r2SCAN-L gives ordered In0.25Ga0.5Al0.25As [Amm2] a calculated band gap of 0.6 eV. DFT-PBEsol gives calcium metastannate [R-3] (-3% [11-20] uniaxial strain) a mean atomic volume of 13 Å³ per atom. In experiments on unstrained CaSnO3 (R-3), the volume is 13.29 Å³/atom (diffraction). HSEsol gives wurtzite beryllium monosulfide (at 3 gigapascals) (remark: without LO-TO splitting) a maximum zone-center phonon frequency (no LO-TO splitting) of 646 cm⁻¹. B1WC gives SrSeO4 [I41/a] a calculated band gap of 5.5 eV.